DFT results

Pb2CaBiBr2Cl (P4/mmm)
functional: LDA
atomic volume: 32.6 Å^3/atom

MgZn3S2Se2 (P3m1)
functional: HSE06
theoretical band gap: 2.77 eV

La2AgAuIn2Ga4 (C2), -0.8% equibiaxial strain in (001)
functional: HSE06
theoretical band gap: 0.00 eV

InBiO4 (Cmmm), +0.75% biaxial strain in the (001) plane
functional: HSE06
theoretical minimum direct band gap: 0.934 eV
strain energy per atom: 1.120 meV atom⁻¹
half-trace of the in-plane stress tensor (compression negative): 1.855 GPa

fluorite CeO2, -1.6% equibiaxial strain in (001)
functional: PBEsol
ρ: 7.402 g cm⁻³
mean distance to the closest neighbouring atom: 2.324 Å
shortest O–X distance (X in the first shell): 2.324 Å
largest O–ligand distance in the first coordination shell: 2.324 Å
strain perpendicular to the (001) plane: 1.030 %
experimental value: unstrained CeO2 (Fm-3m): density = 7.3 g/cm³ (given as specific gravity)

delafossite PdCoO2, external pressure of 10 GPa
functional: PBEsol
electronic density of states near the Fermi level (within about 0.2 eV): 0.139 states/eV per atom
Drude ħω_p (rms average over x, y and z): 3.774 eV
free-carrier plasma energy in the ab plane: 4.618 eV
product of resistivity and electron mean free path, averaged over directions: 22.04 10⁻¹⁶ Ω m²
product of resistivity and electron mean free path in the ab plane: 14.72 10⁻¹⁶ Ω m²
mean carrier speed at the Fermi energy: 4.914 10⁵ m/s
experimental value: PdCoO2 (R-3m): plasma energy = 0.285 eV (along c, at room temperature, from a fit to reflectance spectra, on a single crystal); PdCoO2 (R-3m) at ambient pressure: plasma energy = 4.13 eV (in the basal plane, Drude-Lorentz fit to infrared conductivity)

Ti3C2N (P-3m1)
functional: r2SCAN
electronic density of states near the Fermi level (within about 0.2 eV): 0.219 states/eV per atom
Voigt–Reuss–Hill shear modulus: 211.1 GPa
Young's modulus E in the Hill approximation: 503.9 GPa
elastic constant C11: 556.6 GPa
elastic constant C12: 138.7 GPa
elastic constant C13: 128.5 GPa

MgCd2Hg2Te5 (R3m), +1% equibiaxial strain in (0001)
functional: HSE06
theoretical band gap: 0.80 eV

Ba2TlNbO6 (I4/m)
functional: SevenNet-0 (machine-learned potential)
elastic constant C44: 25.32 GPa
Poisson's ratio (Voigt–Reuss–Hill average): 0.367
isotropic aggregate VP: 4.775 km s⁻¹
aggregate shear-wave velocity VS: 2.187 km s⁻¹
Debye temperature from elastic wave velocities: 293.8 K

Ti2GeC (R3m)
functional: MACE-MPA-0 (machine-learned potential)
formation energy from the elements: -0.82 eV atom⁻¹

NbOCl2Br (C2/m), external pressure of 2 GPa
functional: PET-OMat-S+D3(BJ) (machine-learned potential)
atomic volume: 22.1 Å^3/atom

BaCa (Cmmm), constrained to the BaSr lattice
functional: PBEsol
electronic density of states near the Fermi level (within about 0.2 eV): 1.297 states/eV per atom
mean carrier speed at the Fermi energy: 2.693 10⁵ m/s
Drude ħω_p (rms average over x, y and z): 2.358 eV
product of resistivity and electron mean free path, averaged over directions: 30.13 10⁻¹⁶ Ω m²

WIr4Al3 (P4/mmm)
functional: PET-OMat-S (machine-learned potential)
elastic constant C44: 157.7 GPa
Poisson's ratio (Voigt–Reuss–Hill average): 0.268
isotropic aggregate VP: 5.348 km s⁻¹
aggregate shear-wave velocity VS: 3.012 km s⁻¹
Debye temperature from elastic wave velocities: 413.4 K

alpha-Sn (Fd-3m), -0.5% equibiaxial strain in (110)
functional: GFN1-xTB (tight binding)
remark: without LO-TO splitting
highest-frequency Γ mode without LO–TO splitting: 217 cm^-1
experimental value: Sn (alpha-Sn, diamond structure, Fd-3m): highest zone-centre phonon = 197 cm⁻¹ (film, Raman spectroscopy)

GaB3P4 (Cm)
functional: PBEsol
isotropic aggregate VP: 9.046 km s⁻¹
aggregate shear-wave velocity VS: 5.643 km s⁻¹
Debye temperature from elastic wave velocities: 777.5 K

Mg5STe4 (I-4)
functional: LDA
atomic volume: 30.6 Å^3/atom

Hf2TiN2 (R-3m)
functional: OFR2
electronic density of states near the Fermi level (within about 0.2 eV): 0.453 states/eV per atom

Rb2O (R-3m)
functional: LDA
remark: doubtful: it includes the strain energy of another functional's geometry
energy per atom referenced to the Fm-3m structure: 49.18 meV atom⁻¹

BaMgAg2Al (Imm2)
functional: PBEsol
remark: without LO-TO splitting
highest-frequency Γ mode without LO–TO splitting: 258 cm^-1

Ga2Al2AsSb3 (P3m1), -2% biaxial strain in the (11-20) plane
functional: PBEsol
atomic volume: 26.7 Å^3/atom

CaCuGeH (P4/nmm)
functional: PBEsol
elastic constant C33: 74.92 GPa
elastic constant C44: 30.24 GPa
Poisson's ratio (Voigt–Reuss–Hill average): 0.265
isotropic aggregate VP: 4.505 km s⁻¹
aggregate shear-wave velocity VS: 2.548 km s⁻¹
Debye temperature from elastic wave velocities: 341.8 K

Na4ZnAs2 (R-3m)
functional: WC
atomic volume: 26.8 Å^3/atom

LaAlWO6 (P312)
functional: PBEsol
atomic volume: 12.7 Å^3/atom

NbW2RuN4 (P3m1)
functional: PBEsol
B0: 321 GPa

CaCdGe (P4/nmm)
functional: LDA
electronic density of states near the Fermi level (within about 0.2 eV): 0.223 states/eV per atom

Ti3Ge (Cmcm)
functional: PET-OMat-S (machine-learned potential)
remark: without LO-TO splitting
highest-frequency Γ mode without LO–TO splitting: 280 cm^-1

Mg3Pt2Au (P4/mmm), -1.5% equibiaxial strain in (110)
functional: AM05
atomic volume: 15.7 Å^3/atom

BaSrAgBi (F-43m)
functional: PET-OMAD-S (machine-learned potential)
atomic volume: 33.5 Å^3/atom

BaGeS2 (Pm)
functional: AM05
atomic volume: 25.6 Å^3/atom

CaMg2Ag3 (P4/mmm)
functional: MACE-MPA-0 (machine-learned potential)
lowest optical-branch frequency at the BZ center (negative for an imaginary mode): 62.87 cm^-1

Ni2CuAg5 (P2/m)
functional: PBEsol
net magnetic moment μ: 0.05 Bohr magnetons per atom

SnPb3C2Ge2 (Pmm2), +0.8% equibiaxial strain in (001)
functional: r2SCAN
lowest optical-branch frequency at the BZ center (negative for an imaginary mode): 31.67 cm^-1